Simulation summary

compound & space group & case & theory & remark & magnetic moment [μB/atom] & measured \\
\hline
NiPt$_{2}$Eu$_{2}$C$_{6}$ & #65 & - & PBE+U & - & 1.25 & - \\
NiNa$_{2}$Cl$_{4}$ & #141 & AFM, alternating (001) planes & PBEsol & - & 0.00 & - \\
NiCo$_{2}$Pd & #11 & - & PBEsol & - & 1.08 & - \\
CoFe$_{2}$Ru & #123 & - & SCAN & - & 2.18 & - \\
BiCoO$_{4}$ & #74 & - & r2SCAN & - & 0.00 & - \\
Al$_{2}$Mn$_{3}$Ta$_{3}$ & #160 & lattice parameters set to V$_{3}$Mn$_{3}$Al$_{2}$ values & PBE & - & 0.04 & - \\
KTiPCl & R3m & - & PBEsol & - & 0.25 & - \\
cubic perovskite RuBaO$_{3}$ & #221 & +2% strain along the [111] axis, no transverse cell relaxation & PBE & doubtful & 0.37 & unstrained RuBaO3 (3C cubic perovskite, Pm-3m): saturation moment per atom 0.16 μB \\
PtMnS$_{2}$ & #12 & - & TPSS & - & 0.00 & - \\
CoGe & R-3m & +1% biaxial strain in the (11-20) plane & PBEsol & - & 0.14 & - \\
Pd$_{5}$Ni$_{4}$Co & #187 & - & LDA (VWN) & - & 0.61 & - \\
FeCo6Pt & P4/mmm & +1.5% biaxial strain in the (110) plane & PBEsol & - & 1.61 & - \\
GdCo5 & P6/mmm & - & LDA & - & 2.40 & saturation moment per atom 0.2 μB (hexagonal, 0 K) \\
Bi$_{4}$Mn$_{2}$CaBa & #99 & - & r2SCAN & not the ground state & 1.09 & - \\
BaCrB3O7 & Cmme & - & PBE+U & - & 0.25 & - \\
CuAl2-type CrSb$_{2}$ & - & AFM, alternating (001) planes & rSCAN & - & 0.00 & CrSb2 (I4/mcm): saturation moment per atom 0.4 μB (saturation moment) \\